Calculated properties

According to DFT (LDA), Rh2Al3 in P-3m1 (remark: doubtful: it includes the strain energy of another functional's geometry) has a formation energy of -0.82 eV per atom.
According to MACE-MPA-0 (machine-learned potential), orthorhombic Ba4AsCl5 in #71 has a formation energy of -2.28 eV per atom.
At the SevenNet-0 (machine-learned potential) level, Fe2PtGa3 in P4/mmm shows a formation energy of -0.30 eV per atom.
At the RPA@r2SCAN level, trigonal tantalum molybdenum tungsten carbide (Ta3MoW2C3) in #156 shows a formation energy of -0.40 eV per atom.
At the WC level, Ca2LaYMg4Si4 in C2/m (remark: doubtful: it includes the strain energy of another functional's geometry) shows a formation energy of -0.45 eV per atom.
According to RPA@PBEsol, LiFe3C in Pm-3m (remark: doubtful: it includes the strain energy of another functional's geometry) has a formation energy of 0.15 eV per atom.
At the DFT (r2SCAN) level, orthorhombic Ni3AuCu2In2 intermetallic in #38 shows a formation energy of -0.05 eV per atom.
At the MACE-MPA-0 (machine-learned potential) level, tetragonal Cr2Al intermetallic in #140 shows a formation energy of 0.32 eV per atom. Experiment gives Cr2Al (C11, I4/mmm) a formation enthalpy of -32.7 kJ/mol.
According to DFT (PBEsol), orthorhombic Mn4PdNi intermetallic in #38 has a formation energy of 0.02 eV per atom.
According to DFT (LDA), rhombohedral barium lead chloride (BaPbCl) in #166 (remark: doubtful: it includes the strain energy of another functional's geometry) has a formation energy of -1.61 eV per atom.
At the DFT (PBEsol) level, trigonal In2AgAu3Sn3 intermetallic in #156 shows a formation energy of -0.19 eV per atom.
At the DFT (PBEsol) level, orthorhombic Y4SnPTe2 in #74 shows a formation energy of -1.29 eV per atom.
At the SOGGA level, orthorhombic hafnium titanium vanadium oxide (Hf2TiVO8) in #47 (remark: doubtful: it includes the strain energy of another functional's geometry) shows a formation energy of -3.07 eV per atom.
According to hybrid DFT (HSE06), cubic indium telluride (In7Te) in #225 has a formation energy of -0.02 eV per atom.
According to TPSS, orthorhombic magnesium rhenium sulfide (MgReS4) in #65 (remark: doubtful: it includes the strain energy of another functional's geometry) has a formation energy of -0.34 eV per atom.
According to DFT (LDA), thortveitite (Sc2Si2O7) in C2/m (remark: doubtful: it includes the strain energy of another functional's geometry) has a formation energy of -3.50 eV per atom.
At the DFT (r2SCAN) level, tetragonal calcium cobalt ruthenium germanide (CaCoRuGe2) in #119 shows a formation energy of -0.48 eV per atom.
At the hybrid DFT (HSE06) level, orthorhombic tantalum lead carbide (Ta3PbC) in #63 shows a formation energy of -0.20 eV per atom.
According to MS0, tetragonal Pb4SnS4Te in #107 (remark: doubtful: it includes the strain energy of another functional's geometry) has a formation energy of -0.41 eV per atom.
At the MACE-MPA-0 (machine-learned potential) level, monoclinic rhodium rhenium arsenide (Rh3ReAs4) in #6 shows a formation energy of -0.31 eV per atom.
According to RPA@r2SCAN, hexagonal strontium chloride (SrCl2) in #194 has a formation energy of -2.69 eV per atom. Measurements on SrCl2 (Fm-3m) find a formation enthalpy of -828.7 kJ/mol, or -2.863 eV/atom (298 K, experimental value from the JANAF tables).
At the DFT (PBEsol) level, orthorhombic ordered Cd0.2Hg0.6Mg0.2Se in #20 shows a formation energy of -0.49 eV per atom.
At the DFT (r2SCAN) level, trigonal strontium iron lead oxide (Sr3Fe2PbO9) in #164 shows a formation energy of -2.12 eV per atom.
At the PET-OMat-S (machine-learned potential) level, InGa2 in I4/mmm shows a formation energy of 0.05 eV per atom.